Simulation summary

GGA-PBEsol run on Sr2AlMnO5F in No. 47 (remark: not the ground state; doubtful) finished: mean density of states in a window of roughly ±0.2 eV centred on EF = 0.080 states/eV per atom, spin polarization ratio near the Fermi energy = 77.41 %
optB88-vdW run on Lu2AgTl in No. 225, at 4.5 GPa finished: mean density of states in a window of roughly ±0.2 eV centred on EF = 0.760 states/eV per atom, average band velocity magnitude at EF = 2.660 10⁵ m/s
BLYP run on cubic antiperovskite Ni3ZnN finished: mean density of states in a window of roughly ±0.2 eV centred on EF = 0.711 states/eV per atom
GGA-PBEsol run on PtNiSi2 in No. 31, ε_biax = +3% in the (010) plane finished: mean density of states in a window of roughly ±0.2 eV centred on EF = 0.347 states/eV per atom, strain-induced change in total energy = 18.66 meV per atom, average of the two in-plane principal stresses (tension taken as positive) = 7.284 GPa
GGA-PBE run on Cd2STe in No. 123 finished: mean density of states in a window of roughly ±0.2 eV centred on EF = 0.230 states/eV per atom, average band velocity magnitude at EF = 4.927 10⁵ m/s
RPBE run on RuCuAl6 in P-6m2 finished: mean density of states in a window of roughly ±0.2 eV centred on EF = 0.382 states/eV per atom
GGA-PBEsol run on B1 zirconium nitride, at 2 GPa finished: mean density of states in a window of roughly ±0.2 eV centred on EF = 0.324 states/eV per atom, average band velocity magnitude at EF = 10.41 10⁵ m/s, direction-averaged Drude plasma frequency = 9.009 eV, (ρλ)_avg over directions = 6.519 10⁻¹⁶ Ω m² [experimental value: ZrN (Fm-3m): plasma energy 7.66 eV (film, 295 K, Drude-Lorentz fit to published optical spectra)]
GGA-PBEsol run on ReSSe in No. 186 finished: mean density of states in a window of roughly ±0.2 eV centred on EF = 0.704 states/eV per atom
GGA-PBEsol run on Ag2Pb3 in No. 164, same cell size and shape as Ag2Sn3 finished: mean density of states in a window of roughly ±0.2 eV centred on EF = 0.421 states/eV per atom
r²SCAN run on ZrRu2Nb2N5 in No. 44 finished: mean density of states in a window of roughly ±0.2 eV centred on EF = 0.461 states/eV per atom
DFT-LDA run on SiTa in No. 119 finished: mean density of states in a window of roughly ±0.2 eV centred on EF = 0.520 states/eV per atom, average band velocity magnitude at EF = 6.117 10⁵ m/s
GGA-PBEsol run on Ni2CuSn in No. 160, ε_biax = -1% in the (0001) plane finished: mean density of states in a window of roughly ±0.2 eV centred on EF = 0.463 states/eV per atom, strain-induced change in total energy = 2.538 meV per atom, average of the two in-plane principal stresses (tension taken as positive) = -3.251 GPa
GGA-PBEsol run on Ti in Im-3m finished: mean density of states in a window of roughly ±0.2 eV centred on EF = 2.150 states/eV per atom, average band velocity magnitude at EF = 3.093 10⁵ m/s
GGA-PBEsol run on AuAg2Pb2 in Cmce (remark: doubtful) finished: mean density of states in a window of roughly ±0.2 eV centred on EF = 0.352 states/eV per atom
revTPSS run on TaNi3Cu3Ga in No. 47, at 4 GPa finished: mean density of states in a window of roughly ±0.2 eV centred on EF = 0.914 states/eV per atom
GGA-PBEsol run on NbZrO4 in No. 115, ε_biax = -2.4% in the (001) plane finished: mean density of states in a window of roughly ±0.2 eV centred on EF = 0.652 states/eV per atom, strain-induced change in total energy = 24.58 meV per atom, average of the two in-plane principal stresses (tension taken as positive) = -15.16 GPa
PBE+SOC run on SnTiC2 in No. 166, at 3 GPa finished: mean density of states in a window of roughly ±0.2 eV centred on EF = 0.200 states/eV per atom, average band velocity magnitude at EF = 5.052 10⁵ m/s
GGA-PBE run on Ta3CP2 in R32 finished: mean density of states in a window of roughly ±0.2 eV centred on EF = 0.667 states/eV per atom, Hill-averaged shear modulus GH = 104.0 GPa, VRH Young's modulus = 270.1 GPa, elastic modulus C11 = 315.9 GPa, elastic modulus C12 = 164.0 GPa, elastic modulus C13 = 158.5 GPa
optB88-vdW run on HfZr3C4 in No. 221 finished: mean density of states in a window of roughly ±0.2 eV centred on EF = 0.130 states/eV per atom
GGA-PBEsol run on hcp lanthanum, ε_biax = +1.6% in the (0001) plane finished: mean density of states in a window of roughly ±0.2 eV centred on EF = 1.842 states/eV per atom, average band velocity magnitude at EF = 3.668 10⁵ m/s, average of the two in-plane principal stresses (tension taken as positive) = 0.706 GPa
GGA-PBE run on Cd2Mn2SeTe3 in No. 156, under uniaxial strain of +1.5% in the [1-100] direction finished: mean density of states in a window of roughly ±0.2 eV centred on EF = 0.298 states/eV per atom, spin polarization ratio near the Fermi energy = -0.68 %, largest local spin magnetic moment μ_spin = 4.250 μ_B, strain-induced change in total energy = 0.595 meV per atom, stress along the uniaxial loading direction (positive for tension) = 0.490 GPa
GGA-PBE run on ThCr2Si2-type BaNi2As2, under uniaxial strain of -2.4% in the [110] direction finished: mean density of states in a window of roughly ±0.2 eV centred on EF = 0.766 states/eV per atom
rev-vdW-DF2 run on cubic BaBiO3 in Fm-3m finished: mean density of states in a window of roughly ±0.2 eV centred on EF = 0.075 states/eV per atom
DFT-LDA run on PtAu in No. 123 finished: mean density of states in a window of roughly ±0.2 eV centred on EF = 0.798 states/eV per atom